DFT results

crystal, space group, case, functional, remark, highest zone-center phonon frequency [cm-1], experiment
CoNi2In, "P4/mmm, No. 123", -, GGA-PBEsol, without LO-TO splitting, 246, -
Ti4CoCu8Al3, P4/mmm, -, EAM (force field), doubtful: it relaxed to a cell whose proportions differ from the given one's by over 8%; without LO-TO splitting, 278, -
bornhardtite (Co3Se4), -, -, PET-OMat-S (machine-learned potential), without LO-TO splitting, 274, -
KNiCl3, "Pm-3m, No. 221", -, SevenNet-l3i5 (machine-learned potential), not the ground state; without LO-TO splitting, 185, -
NpS, Fm-3m, +2.4% biaxial strain in the (001) plane, SevenNet-0 (machine-learned potential), without LO-TO splitting, 219, -
CO2, "Cmce, No. 64", pressure: 2 GPa, optB86b-vdW, without LO-TO splitting, 2358, "CO2 (alpha-CO2 (cubic), Pa-3): highest zone-centre phonon = 2344 cm⁻¹ (film, 65 K, infrared transmission spectroscopy)"
La2Ir3CuAl4, "P-4m2, No. 115", -, PET-OMat-S (machine-learned potential), without LO-TO splitting, 332, -
CaIr2Al7, "I4/mmm, No. 139", -, GGA-PBEsol, without LO-TO splitting, 367, -